Task: estimate the PBE result for CaHgSnSe3 [P-6].
Answer: mass density 4.718 g cm⁻³, average distance from each atom to its closest neighbor 2.784 angstrom, a 7.402 angstrom, c lattice constant 4.423 angstrom and mean distance d_avg of the 3 nearest atoms from the Sn site 2.505 angstrom

Q: What does r2SCAN give for calcite-type AlBO3 [R-3c, rhombohedral]?
A: The mass density is 3.600 g cm⁻³, the average distance from each atom to its closest neighbor is 1.487 angstrom, the a is 4.465 angstrom, the c lattice constant is 13.75 angstrom and the mean distance d_avg of the 6 nearest atoms from the Al site is 1.925 angstrom.
Experimentally, it has a = 4.464, c = 13.745 Å (diffraction).

Task: estimate the r2SCAN result for TaNb3As2Bi2 [Pmm2, orthorhombic].
Answer: mass density 10.50 g cm⁻³, average distance from each atom to its closest neighbor 2.708 angstrom, a 3.605 angstrom, unit-cell parameter b 3.617 angstrom, c lattice constant 12.46 angstrom and mean distance d_avg of the 6 nearest atoms from the Bi site 2.842 angstrom

Q: What does rev-vdW-DF2 give for MoSnS2Te2 [P-6m2]?
A: The mass density is 6.254 g cm⁻³, the average distance from each atom to its closest neighbor is 2.687 angstrom, the a is 3.582 angstrom, the c lattice constant is 12.76 angstrom and the mean distance d_avg of the 6 nearest atoms from the Mo site is 2.739 angstrom.

Q: What does PBEsol give for Ba2FeWO6 [Fm-3m, cubic] (+2% equibiaxial strain in (001))?
A: The mass density is 7.539 g cm⁻³, the average distance from each atom to its closest neighbor is 2.138 angstrom, the smallest first-neighbour distance of oxygen is 1.939 angstrom, the largest O–ligand distance in the first coordination shell is 2.162 angstrom and the out-of-plane strain normal to (001) is -1.887 %.

Q: What does PBE give for Sr2ZrTiO6 [Fm-3m, cubic]?
A: The mass density is 5.108 g cm⁻³, the average distance from each atom to its closest neighbor is 2.161 angstrom, the a is 8.111 angstrom and the mean distance d_avg of the 4 nearest atoms from the Sr site is 2.868 angstrom.

Q: What does PBEsol give for BeZnSeTe [P3m1, trigonal]?
A: The mass density is 5.215 g cm⁻³, the average distance from each atom to its closest neighbor is 2.398 angstrom, the a is 3.960 angstrom, the c lattice constant is 6.588 angstrom and the mean distance d_avg of the 4 nearest atoms from the Be site is 2.384 angstrom.

Task: estimate the PBE+D3(BJ) result for ScAl2B3N6 [Amm2, orthorhombic].
Answer: mass density 3.212 g cm⁻³, average distance from each atom to its closest neighbor 1.621 angstrom, a 4.988 angstrom, unit-cell parameter b 2.820 angstrom, c lattice constant 15.83 angstrom and mean distance d_avg of the 3 nearest atoms from the Sc site 1.916 angstrom